DFT results

Calculations on Be10 P2 Se7 (space group P3m1) with r²SCAN+rVV10 with independent particles and HSE06's gap, where absorption reaches 1 per μm (remark: by direct transitions alone, 1.21 eV above the indirect gap) yield an E(α = 1 μm⁻¹) of 2.69 eV.
Calculations on Na2 Sr1 Zn1 (space group P4mm) with PBEsol with the coupling to phonons yield an electronic specific heat coefficient γ of 4.31 mJ/(mol K²).
With r²SCAN+rVV10, we obtain for Cs1 Se1 Tl1 (space group P3m1) a volume per atom of 39.2 Å³/atom.
With r²SCAN, we obtain for Ba1 Be1 I6 Rb2 (space group Cmc21) an E_form of -1.51 eV/atom.
Calculations on Co1 Fe1 Y1 (space group Imma) with r²SCAN yield a r.m.s. velocity on the Fermi surface of 3.74 10⁵ m/s and a squared plasma energy (ħω_p)² of the majority spin channel less that of the minority channel of 2.2 eV².
With HSE, we obtain for B1 F6 K1 Na2 (space group I-4m2) a calculated VBM–CBM gap of 7.86 eV.
Calculations on Al2 P3 Si5 (space group I-4m2) with r²SCAN yield a volume per atom of 19.9 Å³/atom.
With r²SCAN, we obtain for CsCuO (space group Cmcm) a CBM effective mass of 0.98 m_0.
Calculations on β-NaFeO2-type zinc germanium nitride with r²SCAN yield a volume per atom of 11.3 Å³/atom. Experiment gives it a volume of 11.40 Å³/atom (diffraction).
With r²SCAN, we obtain for Au5 Ba1 Ca2 (space group Cmmm) a D_calc of 9.89 g/cm³, a formation energy with respect to competing phases of 57 meV per atom, a cohesive energy per atom of 3.67 eV/atom and a density of states at the Fermi energy of 0.25 per eV per atom.
With r²SCAN, we obtain for Mg4 O9 Sb2 (space group P-3c1) a CBM effective mass of 0.39 m_0.
With r²SCAN, we obtain for disodium cyanamide (Na2CN2) (space group C2/m) a volume per atom of 13.1 Å³/atom.
With HSE, we obtain for K2Mo4O13 (space group P6) a calculated VBM–CBM gap of 3.54 eV.
Calculations on rutile titanium dioxide with r²SCAN, of the electrons alone, at long wavelengths yield an optical index n of 2.645 and a refractive index anisotropy (Δn) of 0.230. When TiO2 (P42/mnm) is measured, the refractive index is 2.76 (rutile, powder, pigment) and the size of the birefringence is 0.287 (rutile, mean value).
Calculations on 3R-MoTe2 (space group R3m) with vdW-DF3-opt2 yield a total magnetic moment per atom of 0.00 μ_B/atom.
Calculations on Ge2 I6 Na1 Rb1 (space group P21) with r²SCAN yield an E_form of -0.81 eV/atom.
Calculations on Cu2 Se2 Tl1 (space group I4/mmm) with r²SCAN yield a total magnetic moment per atom of 0.00 μ_B/atom.
Calculations on BaNb7O9 (space group P4/mmm) with r²SCAN yield an E_form of -2.52 eV/atom.
Calculations on Au1 Mg2 Zn3 (space group P63/mmc) with r²SCAN yield a D_calc of 7.42 g/cm³, a formation energy with respect to competing phases of -28 meV per atom, a cohesive energy per atom of 2.19 eV/atom and a density of states at the Fermi energy of 0.25 per eV per atom.
With r²SCAN, we obtain for S1 Se2 Zr2 (space group C2/m) an E_form of -1.67 eV/atom.
With DD-r²SCANH, we obtain for B1 lithium chloride a calculated VBM–CBM gap of 9.78 eV. Experimentally, LiCl (Fm-3m) has a band gap of 9.5 eV (NaCl structure, approximate value).
Calculations on YSiBr (space group P-3m1) with r²SCAN+rVV10, from the optical spectrum yield a plasma frequency ω_p of the free electrons of 3.97 eV.
Calculations on Ni4 O5 U1 (space group I4/m) with r²SCAN+U (remark: the magnetic order is undecided) yield a maximum local magnetic moment of 1.45 μB, a spontaneous magnetization of 0.17 T, a Fermi-level spin polarization magnitude of 33 % and an E(lowest non-FM order) − E(FM) of -36 meV per magnetic atom.
Calculations on lead selenate (PbSeO4) (space group I41/a) with DD-r²SCANH with spin-orbit coupling yield a DD-r2SCANH minimum direct gap minus fundamental gap of 0.18 eV.
With r²SCAN+rVV10, we obtain for Li5 Pt2 (space group Ibam) a largest principal value of the plasma frequency tensor of 4.78 eV and a plasma frequency anisotropy (ω_p,max − ω_p,min) of 0.38 eV.
With r²SCAN, we obtain for Ba1 In1 Mg3 (space group I4mm) a D_calc of 3.48 g/cm³, a formation energy with respect to competing phases of 62 meV per atom, a cohesive energy per atom of 2.12 eV/atom and a density of states at the Fermi energy of 0.57 per eV per atom.
With r²SCAN, we obtain for Lu1 Na2 O4 Tl1 (space group P2/c) a calculated VBM–CBM gap of 1.72 eV.
With r²SCAN, we obtain for rhombohedral cesium germanium triiodide an optical dielectric constant calculated with r2SCAN of 6.82.
With linear response in PBEsol, we obtain for Sn1 Zr2 (space group P4/nmm) an electron-phonon coupling strength of 0.46.
With r²SCAN, we obtain for Ba2 Hg1 O6 W1 (space group Fm-3m) a CBM effective mass of 0.37 m_0.
With r²SCAN, we obtain for BaTe2O5 (space group P2/c) a volume per atom of 17.8 Å³/atom.
Calculations on As2 Ca1 Rh2 (space group I4/mmm) with GGA-PBEsol yield a volume per atom of 17.5 Å³/atom.